Calculated properties

| Crystal | Space group | lab value | Method | Remark | net magnetization [μB/atom] |
|---|---|---|---|---|---|
| spherocobaltite (CoCO3) | - | - | rVV10 | in its own antiferromagnetic order | 0.00 |
| hexagonal Fe2Mo3O8 | P6_3mc, #186 | - | PBE | in its own antiferromagnetic order | 0.00 |
| rhombohedral LaIr3 | R-3m, #166 | - | vdW-DF3-opt2 | - | 0.00 |
| spinel LiTi2O4 | - | - | SCAN | - | 0.09 |
| orthorhombic GdPt | Pnma, #62 | net moment = 3.35 μB/atom (at 4.2 K, from the spontaneous magnetisation) | r2SCAN0 | - | 3.62 |
| CdCl2-type FeCl2 | - | saturation moment per atom = 1.467 μB (single crystal, in a saturating field, 4.2 K, saturation magnetisation above the metamagnetic transition) | r2SCAN+D3 | D3 may have made this false; in its own antiferromagnetic order | 0.00 |
| orthorhombic GdFeO3 | Pnma, #62 | saturation moment per atom = 0.0098 μB (orthoferrite, in a saturating field, weak ferromagnetic moment of canted antiferromagnet) | vdW-DF2 | in its own antiferromagnetic order | 0.00 |
| orthorhombic CsGdHgSe3 | Cmcm, #63 | - | optB86b-vdW | in its own antiferromagnetic order | 0.00 |